Calculated properties

With PBEsol, we obtain for Pb2ZrTiO6 in P4mm (remark: without LO-TO splitting) a highest zone-center phonon frequency of 764 cm⁻¹.
With LDA, we obtain for Fe7Si4 in P-6m2 a net magnetic moment of 0.87 μB per atom.
Calculations on 3C-GeC (+1.2% axial strain in the [111] direction) with GFN1-xTB (tight binding) (remark: without LO-TO splitting) yield a highest zone-center phonon frequency of 598 cm⁻¹.
With LDA, we obtain for NaTlO in P6_3mc (ε_biax = +1% in the (0001) plane, all other strains zero) a mean electron effective mass of 0.26 electron masses.
With rev-vdW-DF2, we obtain for GeGa2Te4 in R-3m a formation energy of -0.15 eV per atom.
Calculations on Co3Cu in P-3m1 with PET-OMat-S (machine-learned potential) (remark: without LO-TO splitting) yield a highest zone-center phonon frequency of 274 cm⁻¹.
With PBEsol, we obtain for Hf2Ti2CrC5 in R-3m a formation energy of -0.70 eV per atom.
Calculations on Sr2MnGa3O8 in P21 with PBE+U yield a largest spin moment on one atom of 3.790 μB.
Calculations on HfZr2GeO8 in Pmm2 with PBE yield a calculated band gap of 1.09 eV.
Calculations on PbSrTi2O6 in Fm-3m (on the lattice of BaSrTi2O6) with PBEsol yield a mean distance to the nearest neighbour of 2.134 Å and a mean distance from the Pb site to its 12 nearest neighbours of 2.788 Å.
With rev-vdW-DF2, we obtain for Sn5O6 in P2_1/c (+3.6% uniaxial deformation along [001], cell otherwise fixed) a mean distance to the nearest neighbour of 2.103 Å, a shortest distance from O to its first shell of neighbours of 2.087 Å and a longest distance from O to its first shell of neighbours of 2.157 Å.
With PBE, we obtain for ordered In0.75Ga0.25P in R3m (+1% axial strain in the [0001] direction) a lattice constant a of 4.127 Å, a lattice constant c of 40.99 Å, a density of 4.434 g/cm³, a mean distance to the nearest neighbour of 2.508 Å, a shortest distance from Ga to its first shell of neighbours of 2.395 Å and a longest distance from Ga to its first shell of neighbours of 2.493 Å.
With r2SCAN, we obtain for TiPtSi in Pnma (ε_biax = +2.4% in the (100) plane, all other strains zero) a mean distance to the nearest neighbour of 2.516 Å, a shortest distance from Ti to its first shell of neighbours of 2.679 Å and a longest distance from Ti to its first shell of neighbours of 3.374 Å.
With r2SCAN, we obtain for SiSn in P63mc a lowest optical phonon at the zone centre (negative if imaginary) of 52.41 cm⁻¹.
Calculations on a freestanding sheet of InI (ε_biax = +1.6% in plane) with r2SCAN yield a mean electron effective mass of 0.23 electron masses.
Calculations on WN2 in P-6m2 (+2% axial strain in the [1-100] direction) with r2SCAN yield a lowest optical phonon at the zone centre (negative if imaginary) of 552.3 cm⁻¹, a mean electronic relative permittivity of 13.36 and a long-wavelength refractive index (mean over directions) of 3.655.
With PBEsol, we obtain for Na2Zn2O3 in P2_1/c (ε_biax = -3.6% in the (100) plane, all other strains zero) a hole mass (harmonic mean over directions) of 0.701 m_e, an energy relative to the unstrained cell of 22.01 meV/atom and a mean in-plane stress, positive in tension of -7.319 GPa.
With PBEsol, we obtain for CaAu2Se4 in I4_1/a (constrained to the SrAu2Se4 lattice) a calculated smallest direct gap of 0.311 eV.
Calculations on cubic perovskite PbSnO3 in Pm-3m with PBEsol (remark: without LO-TO splitting) yield a highest zone-center phonon frequency of 678 cm⁻¹.
Calculations on W2Mo2Ge3Si5 in Amm2 with RPBE yield a density of states within about 0.4 eV of the Fermi level of 0.163 states/eV per atom.
With rev-vdW-DF2, we obtain for BAs in P6_3/mmc a volume of 18.2 Å³ per atom. When BAs (F-43m) is measured, the volume is 13.63 Å³/atom (diffraction).
Calculations on BaAlBO3F2 in P-62c (-0.75% axial strain in the [0001] direction) with PBEsol yield an energy relative to the unstrained cell of 0.460 meV/atom and a uniaxial stress, positive in tension of -0.654 GPa.
With r2SCAN+D3(BJ), we obtain for K2CdF2Cl2 in P4/mmm a lattice constant a of 4.450 Å, a lattice constant c of 8.871 Å, a density of 2.832 g/cm³ and a mean distance to the nearest neighbour of 2.526 Å.
With SCAN, we obtain for Ti2HfC3 in I4/mmm a density of states within about 0.2 eV of the Fermi level of 0.123 states/eV per atom.
Calculations on ordered Mg0.5Zn0.5O in I4_1/amd (+1% uniaxial deformation along [100], cell otherwise fixed) with PBEsol+D3 yield an energy relative to the unstrained cell of 0.947 meV/atom and a uniaxial stress, positive in tension of 3.031 GPa.
With PBEsol, we obtain for T1-phase NaNbO3 (ε_biax = -4.5% in the (001) plane) a lattice constant a of 7.373 Å, a lattice constant b of 7.455 Å, a lattice constant c of 7.988 Å, a density of 4.959 g/cm³, a mean distance to the nearest neighbour of 2.029 Å and a shortest distance from Nb to its first shell of neighbours of 1.932 Å. Experimentally, unstrained NaNbO3 (orthorhombic, Pbcm) has a density of 4.55 g/cm³.
With optB88-vdW, we obtain for SnMgO2 in P4mm a formation energy of -2.05 eV per atom.
Calculations on ordered Sn0.5Ge0.25Si0.25 in C222 with LDA (remark: doubtful: it includes the strain energy of another functional's geometry) yield a formation energy of 0.20 eV per atom.
Calculations on HfMoSe3Te in P3m1 (ε_biax = +3% in the (0001) plane) with rev-vdW-DF2 yield a strain normal to the (0001) plane of -1.624 %.
With TPSS, we obtain for RbYCdN2 in P-4m2 (remark: doubtful: it includes the strain energy of another functional's geometry) a formation energy of -0.33 eV per atom.
With PBE, we obtain for Cs2TlGaCl3F3 in R3m a volume of 26.5 Å³ per atom.
With LDA, we obtain for moschelite (HgI) (-0.75% axial strain in the [100] direction) a mean electron effective mass of 0.15 electron masses.